| crystal | symmetry | case | method | remark | result | experimental value |
|---|---|---|---|---|---|---|
| Mo2S3Se | P3m1 | +2.4% shear strain between [11-20] and [0001] | GFN1-xTB (tight binding) | doubtful: it relaxed to a cell whose proportions differ from the given one's by over 8% | theoretical band gap 0.75 eV | Mo2S3Se (alloy, P63/mmc): optical gap = 1.79 eV (1 layer, photoluminescence) |
| cubic CsMo2Se6 | Fd-3m | - | SevenNet-0 (machine-learned potential) | - | shear modulus (Hill average) 10.03 GPa; Young's modulus (Hill average) 27.47 GPa; elastic constant C11 46.10 GPa; elastic constant C12 29.75 GPa; elastic constant C44 11.49 GPa | - |
| RuNi3Si8 | Cmmm | - | GFN1-xTB (tight binding) | without LO-TO splitting | highest zone-center phonon 306 cm⁻¹ | - |
| hexagonal GaAs | P6_3/mmc | - | GFN1-xTB (tight binding) | - | bulk modulus 65 GPa | GaAs (zincblende, F-43m): bulk modulus = 78.4 GPa |
| monoclinic HgGaSe2Br | P2/m | - | PBEsol | - | mean distance from the Hg site to its 6 nearest neighbours 2.874 Å | - |
| body-centered cubic Ti | - | at 3 GPa | PBE | - | lattice constant a 3.221 Å; density 4.758 g/cm³; mean distance to the nearest neighbour 2.789 Å; shortest distance from Ti to its first shell of neighbours 2.789 Å; longest distance from Ti to its first shell of neighbours 2.789 Å; change in volume -2.655 % | Ti (BCC, Im-3m) at ambient pressure: a = 3.32 Å (above 882 C); Ti (β (bcc), Im-3m) at ambient pressure: density = 4.35 g/cm³ |
| trigonal CrMnSb2 | P-3m1 | - | r²SCAN+rVV10 | - | magnetic moment 1.68 μB per atom | - |
| trigonal SbGaP2 | P3m1 | - | PBE | doubtful: the cell is unstable against strain in DFT | elastic constant C11 103.1 GPa; elastic constant C12 31.04 GPa; elastic constant C13 8.81 GPa; elastic constant C33 19.80 GPa; elastic constant C44 -7.01 GPa | - |
| GeBi2Te4 | - | free-standing 2D crystal | PBEsol | - | mean distance to the nearest neighbour 3.007 Å; height between the outermost atoms 10.94 Å; lattice constant a 4.294 Å; mean distance from the Ge site to its 6 nearest neighbours 2.973 Å | - |
| Li6O2ClBr | P4/mmm | -2% biaxial strain in the (001) plane | PBEsol | without LO-TO splitting | highest zone-center phonon 584 cm⁻¹ | - |
| orthorhombic Ga7P6As | Imm2 | uniaxial strain ε = -1% along [100] | MACE-MPA-0 (machine-learned potential) | - | volume 21.1 Å³ per atom | - |
| trigonal Bi5SbSe6 | P3m1 | - | PBE+D3(BJ) | - | volume 28.7 Å³ per atom | - |